First-principles data

| Compound | Symmetry | Case | experiment | Theory | Remark | Result |
|---|---|---|---|---|---|---|
| Mg4Cu2In | R-3m | - | - | r2SCAN+SOC | - | average DOS within approximately ±0.2 eV of the Fermi level 0.331 states/eV per atom |
| Li5Se | P-62m | on the lattice of Ag5Se | - | DFT (r2SCAN) | - | average DOS within approximately ±0.2 eV of the Fermi level 0.308 states/eV per atom; orientationally averaged unscreened plasma frequency 2.927 eV; intraband plasma frequency ωp (E ∥ ab) 2.814 eV; intraband plasma energy for polarisation parallel to the c axis 3.141 eV; ⟨ρλ⟩ (orientational average) 26.80 10⁻¹⁶ Ω m²; ρλ figure of merit for basal-plane transport 29.95 10⁻¹⁶ Ω m² |
| WReS3Te | P3m1 | +3.38% shear strain between [0001] and [1-100] | - | optB86b-vdW | - | average DOS within approximately ±0.2 eV of the Fermi level 0.360 states/eV per atom; ΔE vs. the undeformed cell 0.904 meV per atom; σ_shear 0.414 GPa |
| IrRu | Pmmn | - | - | hybrid DFT (HSE06) | - | average DOS within approximately ±0.2 eV of the Fermi level 0.669 states/eV per atom |
| Cd5Cu | P4/mmm | - | - | optB88-vdW | - | average DOS within approximately ±0.2 eV of the Fermi level 0.393 states/eV per atom |
| Ga4N3As | P3m1 | - | - | DFT (PBEsol) | - | average DOS within approximately ±0.2 eV of the Fermi level 0.157 states/eV per atom |
| NbNiPt | C2/c | - | - | hybrid DFT (HSE06) | - | average DOS within approximately ±0.2 eV of the Fermi level 0.526 states/eV per atom |
| ordered ZnI0.5Br1.5 | P-4m2 | - | - | r2SCAN+D3(BJ) | - | average DOS within approximately ±0.2 eV of the Fermi level 0.124 states/eV per atom |
| LaIr | Cmcm | - | - | hybrid DFT (HSE06) | - | average DOS within approximately ±0.2 eV of the Fermi level 0.172 states/eV per atom; mean carrier speed at the Fermi energy 2.920 10⁵ m/s |
| AuCuAg | P3m1 | - | - | hybrid DFT (HSE06) | - | average DOS within approximately ±0.2 eV of the Fermi level 0.227 states/eV per atom |
| Ir2NiAu2 | R-3m | - | - | r2SCAN+rVV10 | - | average DOS within approximately ±0.2 eV of the Fermi level 0.868 states/eV per atom; spin polarisation of the electronic states near the Fermi level -23.21 %; max. atomic spin moment ms 0.923 Bohr magnetons |
| HfAgGa2 | P4/mmm | - | - | optB86b-vdW | - | average DOS within approximately ±0.2 eV of the Fermi level 0.326 states/eV per atom; mean carrier speed at the Fermi energy 7.077 10⁵ m/s |
| ZrMoS3Te | P3m1 | at 4 GPa | - | rVV10 | - | average DOS within approximately ±0.2 eV of the Fermi level 0.470 states/eV per atom; spin polarisation of the electronic states near the Fermi level 43.68 %; max. atomic spin moment ms 0.281 Bohr magnetons |
| Zr3RuAl3Sn2 | P-62m | - | - | OFR2 | - | average DOS within approximately ±0.2 eV of the Fermi level 0.598 states/eV per atom |
| Mg4Pt3AuGa2 | C2 | +1% biaxial strain in the (001) plane | - | optB86b-vdW | - | average DOS within approximately ±0.2 eV of the Fermi level 0.316 states/eV per atom |
| CaAgZnAl2 | Imm2 | - | - | DFT (PBEsol) | - | average DOS within approximately ±0.2 eV of the Fermi level 0.456 states/eV per atom; orientationally averaged unscreened plasma frequency 6.436 eV; ⟨ρλ⟩ (orientational average) 10.14 10⁻¹⁶ Ω m² |
| Rh5Cd | P4/mmm | - | - | WC | - | average DOS within approximately ±0.2 eV of the Fermi level 1.324 states/eV per atom |
| InGa3PSb3 | Amm2 | - | - | r2SCAN+D4 | - | average DOS within approximately ±0.2 eV of the Fermi level 0.049 states/eV per atom |
| NiPtCu8 | P4/m | - | - | DFT (PBEsol) | doubtful | average DOS within approximately ±0.2 eV of the Fermi level 0.455 states/eV per atom |
| Fe | Fm-3m | at 2.5 GPa | Fe (α, Im-3m) at ambient pressure: Young's modulus 210 GPa (293 K); Fe (α, bcc, Im-3m) at ambient pressure: shear modulus 84 GPa | DFT (LDA) | doubtful | average DOS within approximately ±0.2 eV of the Fermi level 1.551 states/eV per atom; mean carrier speed at the Fermi energy 3.919 10⁵ m/s; arithmetic mean of the Voigt and Reuss shear moduli 202.8 GPa; Hill Young's modulus EH 511.2 GPa; single-crystal elastic constant C11 519.5 GPa; single-crystal elastic constant C12 273.3 GPa |
| niobium | Fd-3m | - | Nb (Im-3m): plasma energy 7.91 eV (from infrared Drude fit, optical), product of resistivity and mean free path 3.72 10⁻¹⁶ Ω m² (the material constant of Mayadas et al.) | DFT (r2SCAN) | - | average DOS within approximately ±0.2 eV of the Fermi level 0.964 states/eV per atom; orientationally averaged unscreened plasma frequency 4.000 eV; ⟨ρλ⟩ (orientational average) 12.91 10⁻¹⁶ Ω m² |
| CaIrMnSi2 | I-4m2 | - | - | r2SCAN+rVV10 | - | average DOS within approximately ±0.2 eV of the Fermi level 0.275 states/eV per atom; spin polarisation of the electronic states near the Fermi level 10.37 %; max. atomic spin moment ms 3.012 Bohr magnetons |
| BaCa2Ag | P4/mmm | - | - | r2SCAN-L | - | average DOS within approximately ±0.2 eV of the Fermi level 1.099 states/eV per atom; mean carrier speed at the Fermi energy 2.995 10⁵ m/s |
| TiPt5P | P4/mmm | +1.5% shear strain between [110] and [001] | - | hybrid DFT (HSE06) | - | average DOS within approximately ±0.2 eV of the Fermi level 0.404 states/eV per atom; ΔE vs. the undeformed cell 0.518 meV per atom; σ_shear 0.776 GPa |